MgInCl5 (Immm, orthorhombic)
functional: SevenNet-l3i5 (machine-learned potential)
remark: without LO-TO splitting
maximum zone-center phonon frequency (no LO-TO splitting): 429 cm-1

TaNbRu2Co2 (Imm2)
functional: PBEsol
remark: without LO-TO splitting
maximum zone-center phonon frequency (no LO-TO splitting): 347 cm-1

dolomite (CaMgC2O6), uniaxial strain ∥ [11-20]: +1.6%
functional: PBEsol
remark: without LO-TO splitting
maximum zone-center phonon frequency (no LO-TO splitting): 1435 cm-1
measured: unstrained CaMgC2O6 (R-3): highest zone-centre phonon = 1441 cm⁻¹ (295 K, Raman)

V6CoSi7 (P4/mmm, tetragonal)
functional: PET-OMat-S (machine-learned potential)
remark: without LO-TO splitting
maximum zone-center phonon frequency (no LO-TO splitting): 382 cm-1

Pd3Co7 (C2/m)
functional: EAM (force field)
remark: without LO-TO splitting
maximum zone-center phonon frequency (no LO-TO splitting): 273 cm-1

CuGe2O5 (P-1, triclinic)
functional: MACE-MPA-0+D3(BJ) (machine-learned potential)
remark: without LO-TO splitting
maximum zone-center phonon frequency (no LO-TO splitting): 759 cm-1

Pb2SnHf3O9 (P4/mmm, tetragonal)
functional: MACE-MPA-0 (machine-learned potential)
remark: without LO-TO splitting
maximum zone-center phonon frequency (no LO-TO splitting): 746 cm-1

CBr3F (Pnma, orthorhombic), at 1.5 gigapascals
functional: rVV10
remark: without LO-TO splitting
maximum zone-center phonon frequency (no LO-TO splitting): 969 cm-1

C2H6Zn (P21/c, monoclinic), at 4 gigapascals
functional: HSE06+D3
remark: without LO-TO splitting
maximum zone-center phonon frequency (no LO-TO splitting): 3168 cm-1

K2Cd (P6/mmm)
functional: PBEsol
remark: without LO-TO splitting
maximum zone-center phonon frequency (no LO-TO splitting): 113 cm-1

C34H28N4 (C2/m)
functional: rVV10
remark: without LO-TO splitting
maximum zone-center phonon frequency (no LO-TO splitting): 3147 cm-1

TaVSe5 (P-1, triclinic)
functional: PET-OMAD-S (machine-learned potential)
remark: without LO-TO splitting
maximum zone-center phonon frequency (no LO-TO splitting): 300 cm-1

NiAgIr3 (Cm, monoclinic)
functional: MACE-MPA-0 (machine-learned potential)
remark: without LO-TO splitting
maximum zone-center phonon frequency (no LO-TO splitting): 195 cm-1

TiZrNbN2 (R3m)
functional: PET-OMat-S (machine-learned potential)
remark: without LO-TO splitting
maximum zone-center phonon frequency (no LO-TO splitting): 534 cm-1

SrNiGa6 (P4/mmm, tetragonal)
functional: HSE06
remark: without LO-TO splitting
maximum zone-center phonon frequency (no LO-TO splitting): 251 cm-1

Rb3SbTe4 (I-43m, cubic)
functional: MACE-MPA-0 (machine-learned potential)
remark: without LO-TO splitting
maximum zone-center phonon frequency (no LO-TO splitting): 179 cm-1